Simulation summary

crystal & symmetry & case & measured & theory & remark & result \\
\hline
TiMoSn & Cmcm & - & - & r²SCAN & - & magnetization M 0.00 μB per atom \\
paraelectric lithium metatantalate & - & - & LiTaO3 (R3c): size of the birefringence = 0.006 (single crystal, at 589 nm), refractive index = 2.176 (single crystal, n0) & HSE06, of the electrons alone, at long wavelengths & - & birefringence 0.073; real part of the refractive index 2.130 \\
BaSb$_{2}$O$_{6}$ (barium metaantimonate) & P$\bar{3}$1m & - & - & r²SCAN & - & ion-clamped dielectric constant 3.25 \\
ScAl & Cmcm & - & - & r²SCAN & - & E$_{form}$ -0.44 eV per atom \\
Lu$_{2}$BiSbS$_{6}$ & R3 & - & - & r2SCAN+D4 & - & theoretical minimum vertical gap between the valence and conduction bands 1.92 eV \\
ReTe2 & P-1 & - & ReTe2 (orthorhombic, Pbca): density = 9.712 g/cm³ (X-ray density) & rev-vdW-DF2 & - & crystallographic density D$_{x}$ 9.52 g/cm^3 \\
BaPd$_{2}$P$_{4}$ & I4/mmm & - & - & r²SCAN & - & crystallographic density D$_{x}$ 5.64 g/cm^3; signed distance to the hull of all other phases (positive above) 19 meV/atom; E$_{coh}$ 4.16 eV per atom; total DOS at the Fermi energy 0.24 per eV per atom \\
K2TlAsS3 & P213 & gap: HSE06, wavelength: 589, thickness: 500 & - & r2SCAN+rVV10 with independent particles and HSE06's gap, at 589 nm & - & optical birefringence at λ = 589 nm (provided ħω is below the direct bandgap) 0.000 \\
CaSnH & P4/nmm & - & - & r²SCAN & - & atomic volume 20.2 A^3/atom \\
SiAsBr & P21/m & - & - & HSE & - & theoretical band gap 1.45 eV \\
LuAgCd2Te4 & I-42m & - & - & HSE & - & theoretical band gap 2.20 eV \\
CaSnSe$_{2}$ & I4$_{1}$/amd & - & - & r2SCAN+rVV10 & - & atomic volume 26.5 A^3/atom \\
CaSiN$_{2}$ (calcium silicon nitride) & Pca2$_{1}$ & - & - & r2SCAN+rVV10 & - & magnetization M 0.00 μB per atom \\
Na$_{2}$FeAgAs$_{2}$ & P$\bar{4}$m2 & - & - & r²SCAN & - & electron band mass 2.53 m0 \\
Nb2Be2Al & Fdd2 & - & - & anisotropic Eliashberg theory in PBEsol & - & T$_{c}$ (aniso. Eliashberg) 0.7 K \\
Cu$_{9}$P & Cmmm & - & - & r²SCAN & - & atomic volume 11.6 A^3/atom \\
V$_{2}$Os & I4/mmm & - & - & GGA-PBEsol & - & room-temperature resistivity 8.8 μΩ·cm \\
NaIn(OH)$_{4}$ & P1 & - & - & GGA-PBEsol & - & max. longitudinal piezoelectric e coefficient 0.70 C m⁻²; maximum piezoelectric coupling k² of a plate's thickness-extension mode 7.0 % \\
ZnAl2Se4 & Fd-3m & - & - & r2SCAN+rVV10 & - & E$_{form}$ -0.95 eV per atom \\
SrCaSn & Pnma & - & - & a learned potential, quasi-harmonic to first order, on a structure that the potential relaxed and DFT didn't & - & orientationally averaged coefficient of linear thermal expansion α at room temperature from a machine-learned interatomic potential 16.7 ppm/°C; mean Grüneisen constant at room temperature using a machine-learned force field 1.40; α$_{V}$ K$_{T}$ (300 K, ML potential) 1.64 MPa/K; linear thermal expansion coefficient along the a axis at room temperature from a machine-learning potential 17.6 ppm/°C; linear thermal expansion coefficient along the b axis at room temperature from a machine-learned potential 18.6 ppm/°C; linear thermal expansion coefficient α$_{c}$ at room temperature calculated with a machine learning interatomic potential 13.8 ppm/°C \\
La$_{2}$Th$_{3}$Sn$_{3}$B & P6$_{3}$/mcm & - & - & r2SCAN+rVV10 & the magnetic order is undecided & largest site-resolved magnetic moment 0.17 μ_B; J$_{s}$ 0.03 T; absolute spin polarisation at the Fermi level 27 %; energy of the lowest non-ferromagnetic order relative to the ferromagnetic state 1 meV per magnetic atom \\
BaZn$_{8}$S$_{9}$ & P$\bar{4}$m2 & temperature: 300 & - & r²SCAN & - & r2SCAN Boltzmann-transport lattice thermal conductivity κ$_{l}$ along the best-conducting direction at room temperature 7.85 W m-1 K-1; directionally averaged lattice thermal conductivity κ$_{l}$ at room temperature for a monoisotopic composition (Peierls–Boltzmann equation, r2SCAN) 7.10 W m-1 K-1; four-phonon scattering fraction for heat-carrying modes at room temperature from the Boltzmann transport equation with r2SCAN 9 %; phonon MFP at 50% of cumulative κ$_{L}$ at room temperature from the Boltzmann transport equation with r2SCAN 64.2 nm \\
Na$_{2}$MgSnS$_{4}$ & P2/m & - & - & G0W0@r2SCAN, before the exciton & - & theoretical G0W0 band gap without excitonic effects 2.24 eV \\
CaSnTe$_{2}$ & P4/mmm & gap: own, wavelength: 589, thickness: 500 & - & r2SCAN+rVV10 & - & theoretical energy of the absorption threshold above the fundamental gap 0.14 eV; theoretical Kane parameter E$_{p}$ for the transition across the lowest direct bandgap 1.75 eV; spread in the absorption edge across light polarizations 0.03 eV; α at λ = 589 nm 76.13 per μm; theoretical maximum solar cell efficiency for a film 500 nm thick 8.4 %; index of refraction n for 589 nm light 2.41 \\
NaLaO$_{2}$ (sodium lanthanum oxide) & I4$_{1}$/amd & - & - & r²SCAN & - & atomic volume 16.4 A^3/atom \\
RbAsF$_{6}$ (rubidium hexafluoroarsenate(V)) & R$\bar{3}$ & - & - & r²SCAN & without LO-TO splitting & highest optical phonon frequency at Γ 663 cm^-1 \\
orthorhombic molybdenum nickel boride & - & - & volume = 10.23 Å³/atom (diffraction) & PBEsol, at 300 K with vibrations & - & vibrationally corrected PBEsol equilibrium volume at room temperature 10.18 A^3/atom \\
Cs2CrSnCl6 & P4/mmm & - & - & r2SCAN+rVV10 & - & atomic volume 29.1 A^3/atom \\
1T-tantalum carbosulfide & P$\bar{3}$m1 & - & - & r2SCAN+rVV10, from the Fermi surface & - & mean plasma energy ħω_p 4.17 eV \\
La2MgZrO6 & C2/m & - & - & r²SCAN & - & crystallographic density D$_{x}$ 6.14 g/cm^3; E$_{coh}$ 6.82 eV per atom \\
WBeB & P6$_{3}$/mmc & - & - & GGA-PBEsol & - & bulk modulus B$_{0}$ 287 GPa \\
CsK$_{5}$O$_{2}$I$_{2}$ & P4/mmm & - & - & r2SCAN+rVV10 & - & E$_{form}$ -1.41 eV per atom \\